Simulation summary

| Compound | Space group | Case | Functional | Remark | Bulk modulus [GPa] | experimental value |
|---|---|---|---|---|---|---|
| rock-salt CrN | - | - | DFT (PBEsol) | not the ground state | 201 | bulk modulus = 257 GPa (powder, 300 K, synchrotron X-ray diffraction in a large-volume press) |
| IrPtPd2Si4 | Pm | - | PET-OMat-S (machine-learned potential) | - | 166 | - |
| NbTaW2Mo4 | R-3m | - | PET-OMat-S (machine-learned potential) | - | 247 | - |
| beta′-AgZn | Pm-3m | - | DFT (PBEsol) | - | 114 | - |
| Ga3PAsSb | Imm2 | - | DFT (r2SCAN) | - | 68 | - |
| NiAg2Hg | C2/m | - | MACE-MPA-0 (machine-learned potential) | - | 84 | - |
| Ag2Te | Cmce | - | SevenNet-0 (machine-learned potential) | - | 52 | Ag2Te (monoclinic beta-Ag2Te, P21/c): bulk modulus = 66.48 GPa (powder, 300 K, high-pressure XRD) |
| RuW7 | Im-3m | - | SevenNet-l3i5 (machine-learned potential) | - | 322 | - |
| Sc5In2N7 | Immm | - | PET-OMAD-S (machine-learned potential) | - | 193 | - |
| TiNbRu2 | P4/mmm | - | MACE-MPA-0 (machine-learned potential) | - | 205 | - |
| cubic Co3O4 | - | - | PET-OMat-S (machine-learned potential) | - | 192 | bulk modulus = 190.5 GPa (polycrystal, 295 K, resonant ultrasound spectroscopy) |
| Hg5SeTe4 | I-4 | - | PET-OMat-S+D3(BJ) (machine-learned potential) | - | 40 | - |
| CdS | F-43m | using the CdSe cell parameters | DFT-LDA | - | 36 | unstrained CdS (greenockite, P63mc): bulk modulus = 62.7 GPa (single crystal, 298 K, adiabatic) |
| Ac | Fm-3m | - | CHGNet 0.3.0 (machine-learned potential) | - | 25 | - |
| PbCdS2 | P4/mmm | - | DFT (PBEsol) | - | 67 | - |
| InBNP | R3m | - | SevenNet-l3i5+D3(BJ) (machine-learned potential) | - | 150 | - |
| Pb3ZrTi2O9 | P4mm | - | MACE-MPA-0 (machine-learned potential) | - | 63 | - |
| ZrCd3 | Pm-3m | - | r2SCAN+rVV10 | - | 91 | - |
| Si | Pm-3m | - | DFT (PBEsol) | - | 110 | Si (cubic, Fd-3m): bulk modulus = 100 GPa |
| Cd2HgSeTe2 | P3m1 | - | Stillinger-Weber (force field) | - | 46 | - |
| InGa2PAs2 | P3m1 | - | DFT-LDA | - | 71 | - |
| Nb3Ni3SnGeSi2 | Pm | - | PET-OMat-S (machine-learned potential) | - | 149 | - |
| Sr2TiPbO6 | Fm-3m | - | SevenNet-l3i5 (machine-learned potential) | - | 143 | - |
| Fe | Im-3m | b.c.c. input cell | DFT-LDA | - | 255 | bulk modulus = 160 GPa (approximate) |
| Ba3PbMn4O12 | P-3m1 | - | PET-OMat-S (machine-learned potential) | not the ground state | 109 | - |
| Li3As | Fm-3m | - | PW91 | - | 37 | - |
| Pt2Ga3Sn | R3m | - | PET-MAD-S 1.6 (machine-learned potential) | - | 102 | - |
| zinc-blende GaAs | F-43m | - | GFN1-xTB (tight binding) | - | 56 | bulk modulus = 75.5 GPa (zincblende, 300 K) |
| Sn3SiO8 | P2 | - | rigid-ion Morse (force field) | - | 215 | - |
| RbAu3Se2 | P-3m1 | - | DFT (PBE) | - | 9 | - |
| In2PbHfO4 | P-3m1 | - | MACE-MPA-0 (machine-learned potential) | - | 30 | - |
| Zr2V | P-6m2 | - | SevenNet-0 (machine-learned potential) | - | 99 | - |